Computed values

According to r²SCAN, MgYNO (Pca2₁) (cell parameters taken from MgLaNO) has a mean distance to the nearest neighbour of 2.136 Å and a mean distance from the Y site to its 5 nearest neighbours of 2.473 Å.
According to SCAN0, Pb2Mg2SSe3 (P3m1) has a calculated smallest direct gap of 3.019 eV.
At the BLYP level, Mn₃Sn (Fm3̄m) (-1.5% [001] uniaxial strain) (remark: not the ground state) shows a density of states within about 0.2 eV of the Fermi level of 1.324 states/eV per atom, a mean Fermi velocity of 1.467 10⁵ m/s, a spin polarisation near the Fermi level of 18.34 % and a largest spin moment on one atom of 2.485 μB. Experimentally, unstrained Mn3Sn (phase not stated) has an ordered moment of 3 μB (for Mn, approximate, non-collinear 120 degree order).
At the GGA-PBEsol level, FeCo₂PtN (P4/mmm) ((001) biaxial strain, ε = +1%) shows a magnetic moment of 1.19 μB/atom.
According to r²SCAN, Cr3C2 (Cmcm) (+2.4% uniaxial strain along [010]) has a lattice constant a of 2.797 Å, a lattice constant b of 9.392 Å, a lattice constant c of 6.787 Å, a density of 6.708 g/cm³, a mean distance to the nearest neighbour of 1.961 Å and a shortest distance from Cr to its first shell of neighbours of 1.937 Å. As measured, unstrained Cr3C2 (Pnma) has a density of 6.68 g/cm³ (288 to 298 K).
At the GGA-PBEsol level, anatase TiO₂ (I4₁/amd) ((001) biaxial strain, ε = -1%) shows a lattice constant a of 3.736 Å, a lattice constant c of 9.718 Å, a density of 3.912 g/cm³, a mean distance to the nearest neighbour of 1.917 Å, a shortest distance from Ti to its first shell of neighbours of 1.917 Å and a longest distance from Ti to its first shell of neighbours of 1.996 Å. Experiment gives unstrained TiO2 (anatase, I41/amd) a = 3.78, c = 9.51 Å (300 K) and a density of 3.84 g/cm³ (theoretical density).
According to r²SCAN, Sc2VAsO8 (I-4) (+2% uniaxial strain along [001], other dimensions held) has a calculated band gap of 2.88 eV.
According to optB88-vdW, Al₆N₄PAs (P3m1) (cell parameters taken from Ga₆N₄PAs) has a density of states within about 0.4 eV of the Fermi level of 0.076 states/eV per atom.
At the GGA-PBEsol level, W₂RuCo₃ (R3̄m) shows a density of states within about 0.2 eV of the Fermi level of 1.533 states/eV per atom and a spin polarisation near the Fermi level of -5.04 %.
According to rVV10, C₈H₆N₂O₂Se₄ (P1̄) ((100) biaxial strain, ε = -0.8%) has a volume of 13.0 Å³/atom.
At the rMS-RPBEl level, V₂WSi₆ (C222) (-2% [001] uniaxial strain) shows a density of states within about 0.2 eV of the Fermi level of 0.390 states/eV per atom.
According to r²SCAN, Hf₂In₂C (R3̄m) ((0001) biaxial strain, ε = -1.5%) has a density of states within about 0.2 eV of the Fermi level of 0.369 states/eV per atom, an energy relative to the unstrained cell of 7.296 meV/atom and a mean in-plane stress, positive in tension of -4.009 GPa.
At the r2SCAN+rVV10 level, Cu₅Fe (Cmmm) shows a formation energy of 0.11 eV/atom.
At the r2SCAN+rVV10 level, Nb₄RhCu (Cmmm) shows a density of states within about 0.2 eV of the Fermi level of 0.946 states/eV per atom.
At the HSE level, Pd₃Cu₂ (R3̄m) shows a formation energy of -0.07 eV/atom.
According to MACE-MPA-0 (machine-learned potential), SrZrTeO₆ (P312) has a formation energy of -2.50 eV/atom.
At the r²SCAN level, SnTiO3 (I4/m) shows a hole mass (harmonic mean over directions) of 0.782 m_e.
According to GGA-PBEsol, Mg₂Pb₃Se₃S₂ (Imm2) (-0.75% [100] uniaxial strain) has a volume of 24.2 Å³/atom.
According to PET-OMat-S+D3(BJ) (machine-learned potential), C₁₀H₆O₂ (P1̄) has a volume of 10.2 Å³/atom.
According to PET-OMat-S (machine-learned potential), GaBi (I4/m) (at 4 GPa) has a volume of 25.0 Å³/atom.
According to GGA-PBEsol, V₅Ge₃ (P6₃/mcm) (+1% [11̄00] uniaxial strain) has a magnetic moment of 0.11 μB/atom.
At the PET-OMat-S (machine-learned potential) level, Na₂ScRuO₆ (I4/mmm) shows a volume of 12.3 Å³/atom.
According to r²SCAN, Zr₂Te (Cmcm) ((010) biaxial strain, ε = +3%) has a density of states within about 0.2 eV of the Fermi level of 0.646 states/eV per atom, an energy relative to the unstrained cell of 21.73 meV/atom and a mean in-plane stress, positive in tension of 4.920 GPa.
According to r2SCAN+D3(BJ), SnGeBi₄Te₈ (Cm) (+3% [010] uniaxial strain) has a lattice constant a of 28.13 Å, a lattice constant b of 4.491 Å, a lattice constant c of 7.495 Å, a density of 7.200 g/cm³, a mean distance to the nearest neighbour of 3.023 Å and a shortest distance from Bi to its first shell of neighbours of 3.041 Å.